{"compound": "Hf₅Mg₄Sc₁₁As₂₀", "space_group": "No. 87", "method": "r2SCAN", "bulk modulus B [GPa]": 93}
{"compound": "SnPt₅Hf(0 0 1) slab", "space_group": "No. 123", "method": "LDA", "E_surf [J m⁻²]": 1.57}
{"compound": "Na2Ba2Te3", "space_group": "I213", "method": "r2SCAN+rVV10", "ΔE_f [eV per atom]": -1.55}
{"compound": "Nb₂Ca₇O₁₂(112̄3) slab", "space_group": "No. 155", "method": "r2SCAN", "E_surf [J m⁻²]": 1.14}
{"compound": "GaCrB", "space_group": "No. 63", "method": "r2SCAN", "remark": "the magnetic order is undecided", "maximum local moment m_max [μB]": 0.54, "μ_0M_s [T]": 0.00, "magnitude of the spin polarisation P at the Fermi energy [%]": 0.00, "energy gain of the FM state over the most stable alternative spin configuration [meV per magnetic atom]": -2}
{"compound": "CdTiO3", "space_group": "Pnma", "experiment": "band gap 2.8 eV (powder, diffuse reflectance)", "method": "HSE06", "calculated smallest direct band-gap energy E_g,dir [eV]": 3.73}
{"compound": "La3Si2O", "space_group": "C2/c", "system": "(010) surface", "method": "r2SCAN", "workfunction [eV]": 2.55}
{"compound": "Zr₈Tl₂Te₉", "space_group": "No. 160", "method": "r2SCAN+rVV10", "ρ [g/cc]": 7.86, "ΔE vs. competing phases [meV/atom]": 22, "crystal binding energy relative to isolated atoms [eV per atom]": 4.89, "DOS at the Fermi level [per eV per atom]": 0.30}
{"compound": "PtRhTe3", "space_group": "P63mc", "method": "r2SCAN+rVV10", "ΔE_f [eV per atom]": -0.36}
{"compound": "Ba₂AlP₂O₉H", "space_group": "No. 11", "method": "HSE06", "calculated bandgap energy [eV]": 7.07}
{"compound": "MoTiCu₄Cs₂Te₄Se₄", "space_group": "No. 5", "method": "HSE06", "calculated smallest direct band-gap energy E_g,dir [eV]": 1.10, "calculated E_gap with SO coupling [eV]": 1.10}
{"compound": "lithium dichromate(0 0 1) slab", "space_group": "No. 62", "method": "r2SCAN+rVV10", "remark": "about 0.4 eV less on a face of like energy", "electron affinity E_ea calculated with a semilocal XC functional [eV]": 5.50, "ionization potential (semilocal DFT) [eV]": 8.48}